DFT results

[optB88-vdW] fcc copper: volume per atom = 11.9 A^3/atom; vs measured: volume = 11.60 Å³/atom (diffraction)
[vdW-DF2] cubic zinc telluride (ZnTe) [F-43m]: modulus of elasticity in shear (isotropic) = 18.8 GPa, tensile modulus (isotropic) = 47.7 GPa, ν (polycrystalline) = 0.271, C11 = 51.2 GPa, C12 = 26.5 GPa, C13 = 26.5 GPa; vs measured: shear modulus = 23.4 GPa, Young's modulus = 60 GPa (polycrystal, 298 K), Poisson's ratio = 0.3 (isotropic average of measured elastic constants), C11 = 71.3 GPa (300 K), C12 = 40.78 GPa (cubic, single crystal, 298 K)
[vdW-DF3-opt2] rock-salt calcium monotelluride [Fm-3m]: modulus of elasticity in shear (isotropic) = 26.2 GPa, tensile modulus (isotropic) = 64.6 GPa, ν (polycrystalline) = 0.232, C11 = 95.0 GPa, C12 = 12.8 GPa, C13 = 12.8 GPa
[revTPSS] tetragonal InPS4 [I-4]: lattice constant a = 5.801 Å, unit-cell parameter c = 8.870 Å; vs measured: a = 5.59 Å (tetragonal)
[HSE] crednerite CuMnO2 (remark: in its own antiferromagnetic order): magnetic moment = 0.00 μ_B/atom
[LAK] B3 beryllium monosulfide: volume per atom = 14.7 A^3/atom
[B3LYP] monoclinic sodium iridate (Na2IrO3) [C2/m] (remark: the highest polar mode's): TO phonon frequency at Γ = 548 cm^-1
[revPBE+D3] D03 triiron silicide: C33 = 311 GPa, C44 = 172 GPa, C66 = 172 GPa; vs measured: C44 = 135 GPa (single crystal, 293 K, ultrasonic)
[r²SCAN] orthorhombic palladium disulfide [Pbca]: lattice constant a = 5.477 Å, b = 5.566 Å, unit-cell parameter c = 7.895 Å; vs measured: a = 5.46, b = 5.541, c = 7.531 Å (diffraction, on the paper's own axes)
[BEEF-vdW] rock-salt sodium fluoride: v_L = 5.72 km/s, transverse speed of sound = 3.47 km/s, Θ_D = 482 K; vs measured: longitudinal speed of sound = 5.67 km/s (298 K), transverse speed of sound = 3.33 km/s (cubic, single crystal, 298 K), Debye temperature = 492 K (from elastic constants at 4.2 K)
[G0W0@r²SCAN] rhombohedral perovskite cesium tribromogermanate, on the r2SCAN+rVV10 structure: computed band-gap energy = 2.20 eV
[revPBE] lacunar spinel GaV4Se8 [F-43m]: ΔE_f = -0.69 eV per atom